dolomite CaMg(CO3)2 (R-3): calculated and measured properties

### Bulk modulus
| source | value | notes |
|---|---|---|
| BLYP, Reuss's bound, as under hydrostatic pressure | 80.8 GPa | calculated |
| vdW-DF3-opt2 | 96.6 GPa | calculated |
| vdW-DF2, Reuss's bound, as under hydrostatic pressure | 87.3 GPa | calculated |
| GGA-PBE | 87.3 GPa | calculated |
| optB86b-vdW | 95.6 GPa | calculated |
| r²SCAN | 99 GPa | calculated |
| HSE06+D3 | 101 GPa | calculated |
| PBE0 | 94.9 GPa | calculated |
| HSE | 94.7 GPa | calculated |
| r2SCAN+U | 99 GPa | calculated |
| GGA-PBEsol | 96.51 GPa | calculated |
| DFT-LDA | 108 GPa | calculated |
| revTPSS | 91.3 GPa | calculated |
| revPBE | 78.7 GPa | calculated |
| expt. | 94 GPa | dolomite |
| expt. | 94.9 GPa | dolomite, ordered, single crystal, ultrasonic |
| expt. | 95 GPa | dolomite |
| expt. | 94.1 GPa | dolomite, single crystal, high-pressure single-crystal X-ray diffraction |

### Shear modulus
| source | value | notes |
|---|---|---|
| PBE+D3 | 45.5 GPa | calculated |
| HSE | 47.1 GPa | calculated |
| GGA-PBE | 43.1 GPa | calculated |
| rev-vdW-DF2 | 46.4 GPa | calculated |
| LAK | 49.3 GPa | calculated |
| rVV10 | 46.4 GPa | calculated |
| DFT-LDA | 48.9 GPa | calculated |
| vdW-DF-cx | 45.8 GPa | calculated |
| PBE0 | 47.2 GPa | calculated |
| RPBE | 39.7 GPa | calculated |
| r²SCAN | 48 GPa | calculated |
| r2SCAN+rVV10 | 48.9 GPa | calculated |
| GGA-PBEsol | 45.88 GPa | calculated |
| optB88-vdW | 47.2 GPa | calculated |
| expt. | 45 GPa | dolomite |
| expt. | 45.7 GPa | dolomite, 298 K, Voigt-Reuss-Hill average |
| expt. | 45.72 GPa | trigonal, 298 K, Hill average of single-crystal stiffnesses, ultrasonic pulse |

### C33
| source | value | notes |
|---|---|---|
| HSE | 114 GPa | calculated |
| rVV10 | 113 GPa | calculated |
| GGA-PBE | 105 GPa | calculated |
| DFT-LDA | 121 GPa | calculated |
| B3LYP | 113 GPa | calculated |
| r²SCAN | 116 GPa | calculated |
| revPBE | 98.6 GPa | calculated |
| GGA-PBEsol | 110.8 GPa | calculated |
| MS2 | 113 GPa | calculated |
| PBE0 | 114 GPa | calculated |
| vdW-DF2 | 111 GPa | calculated |
| PET-OMAD-S (machine-learned potential) | 106.8 GPa | calculated |
| PBE+D3 | 110 GPa | calculated |
| SCAN | 121 GPa | calculated |
| expt. | 113 GPa | dolomite, 298 K |
| expt. | 115 GPa | Brillouin scattering |
| expt. | 112.8 GPa | ultrasonic |